Computed values

Compound & Space group & System & Method & Remark & Result & experimental value \\
\hline
fluorite-type PtSn$_{2}$ & - & Bi dopant on a Sn site, sublattice concentration 1/16 & DFT-PBEsol & - & lattice constant a 6.482 Å; mean distance from the doped site to its 4 nearest neighbours 2.888 Å; change in volume per atom 1.157 % & - \\
rock-salt NaBr & Fm$\bar{3}$m & Te dopant on a Br site, sublattice concentration 1/16 & DFT-PBE & - & lattice constant a 6.072 Å; mean distance from the doped site to its 6 nearest neighbours 3.146 Å; change in volume per atom 2.016 % & - \\
Ba$_{2}$TiSnO$_{6}$ & Pmm2 & - & DFT-PBE & - & lattice constant a 4.098 Å; lattice constant b 8.140 Å; lattice constant c 4.179 Å & - \\
Ni$_{4}$AgCuSn$_{2}$ & P4/mmm & Sb dopant on a Sn site (14-fold site), 25% Sb-doped & DFT-PBE & doubtful & lattice constant a 4.274 Å; lattice constant c 6.214 Å & - \\
ordered Sn$_{0.75}$Ge$_{0.25}$O & P2$_{1}$ & - & rev-vdW-DF2 & - & lattice constant a 3.864 Å; lattice constant b 11.78 Å; lattice constant c 6.410 Å; density 5.608 g/cm³; mean distance to the nearest neighbour 2.049 Å; β of the conventional cell 90.23 ° & - \\
Ga$_{2}$AlAs$_{3}$ & Cmc2$_{1}$ & - & DFT (r2SCAN) & - & lattice constant a 3.999 Å; lattice constant b 20.76 Å; lattice constant c 6.589 Å; density 4.750 g/cm³; mean distance to the nearest neighbour 2.451 Å; shortest distance between two atoms 2.449 Å & - \\
Sr$_{2}$GaAl$_{2}$Ge & Pmm2 & Pb dopant on a Ga site, sublattice concentration 1/4 & DFT-PBEsol & - & lattice constant a 4.381 Å; lattice constant b 4.710 Å; lattice constant c 7.565 Å; mean distance from the doped site to its 3 nearest neighbours 2.663 Å; change in volume per atom 1.576 % & - \\
TiSnS$_{4}$ & Imma & Bi dopant on a Sn site, sublattice concentration 1/6 & DFT-PBE & - & lattice constant a 6.910 Å; lattice constant b 7.599 Å; lattice constant c 10.47 Å; mean distance from the doped site to its 6 nearest neighbours 2.780 Å; change in volume per atom 2.048 % & - \\
Mg$_{3}$Sn & P6$_{3}$/mmc & - & DFT-PBEsol & - & lattice constant a 6.266 Å; lattice constant c 5.197 Å; density 3.601 g/cm³; mean distance to the nearest neighbour 3.127 Å; shortest distance between two atoms 3.124 Å & - \\
Th2S3-type Ti$_{2}$O$_{3}$ & Pnma & - & DFT-PBE & - & lattice constant a 7.876 Å; lattice constant b 2.850 Å; lattice constant c 8.196 Å; density 5.189 g/cm³; mean distance to the nearest neighbour 2.052 Å; shortest distance between two atoms 1.999 Å & a = 7.825, b = 2.851, c = 8.097 Å (powder, X-ray diffraction, on the paper's own axes); Ti2O3 (R-3c): density 4.486 g/cm³ (298 K) \\
diamond-cubic Ge & Fd-3m & - & DFT-PBE & - & lattice constant a 5.764 Å; density 5.039 g/cm³; mean distance to the nearest neighbour 2.496 Å; mean distance from Ge to its 4 nearest neighbours 2.496 Å & a = 5.658 Å (diamond, table headed low temperature), density 5.323 g/cm³ (at STP) \\
InGaAlP$_{3}$ & P3m1 & - & DFT-PBEsol & - & lattice constant a 3.956 Å; lattice constant c 9.704 Å; density 3.845 g/cm³; mean distance to the nearest neighbour 2.384 Å; shortest distance between two atoms 2.345 Å & - \\
ordered AlP$_{0.5}$As$_{0.5}$ & P$\bar{4}$m2 & - & DFT-PBEsol & - & lattice constant a 3.941 Å; lattice constant c 5.570 Å & - \\
Sn2Si3C4Ge & Cm & N substituting for C (site 3 of 4), 1 in 12 & DFT (r2SCAN) & - & lattice constant a 5.941 Å; lattice constant b 3.428 Å; lattice constant c 14.39 Å; mean distance from the doped site to its 4 nearest neighbours 2.130 Å; change in volume per atom 0.173 % & - \\
MgSbSe$_{3}$ & - & 2D sheet & DFT-PBE & - & lattice constant a 6.746 Å; mean distance to the nearest neighbour 2.579 Å; height between the outermost atoms 3.639 Å; mean distance from Se to its 3 nearest neighbours 2.713 Å & - \\
rhombohedral Bi$_{2}$Se$_{3}$ & - & - & PBE+D3(BJ) & - & lattice constant a 4.145 Å; lattice constant c 28.42 Å & a = 4.14, c = 28.7 Å (tetradymite, 298 K) \\
Ta4InTe4Se4 & F-43m & - & DFT-PBE & - & lattice constant a 11.18 Å; density 7.922 g/cm³; mean distance to the nearest neighbour 2.628 Å; shortest distance between two atoms 2.564 Å & - \\
trigonal GeSb$_{4}$Te$_{7}$ & - & - & rev-vdW-DF2 & - & lattice constant a 4.303 Å; lattice constant c 23.68 Å & a = 4.21, c = 23.65 Å (hexagonal) \\
In$_{3}$PAsSb & P3m1 & - & DFT-PBEsol & - & lattice constant a 4.344 Å; lattice constant c 10.68 Å; density 5.446 g/cm³; mean distance to the nearest neighbour 2.620 Å; shortest distance between two atoms 2.539 Å & - \\
ordered SnSe$_{1.5}$S$_{0.5}$ & - & 2D sheet & DFT-PBE & - & lattice constant a 7.651 Å; height between the outermost atoms 3.225 Å & - \\
dyscrasite (Ag$_{3}$Sb) & Pmm2 & Zn dopant on an Ag site (site 3 of 3), sublattice concentration 1/24 & DFT (LDA) & doubtful: the k-mesh, or the interpolation on it, may be too coarse & lattice constant a 3.220 Å; lattice constant b 4.565 Å; lattice constant c 4.971 Å & - \\
Si6Ge5Sn & P3m1 & - & DFT-PBEsol & - & lattice constant a 3.971 Å; lattice constant c 19.55 Å & - \\
Ga4AlP5 & I-4m2 & - & DFT-PBEsol & - & lattice constant a 3.850 Å; lattice constant c 27.20 Å; density 3.795 g/cm³; mean distance to the nearest neighbour 2.356 Å; shortest distance between two atoms 2.355 Å & - \\
HfNb$_{2}$CN$_{2}$ & Imm2 & - & DFT-PBEsol & - & lattice constant a 3.136 Å; lattice constant b 4.402 Å; lattice constant c 9.573 Å; density 10.16 g/cm³; mean distance to the nearest neighbour 2.194 Å; shortest distance between two atoms 2.178 Å & - \\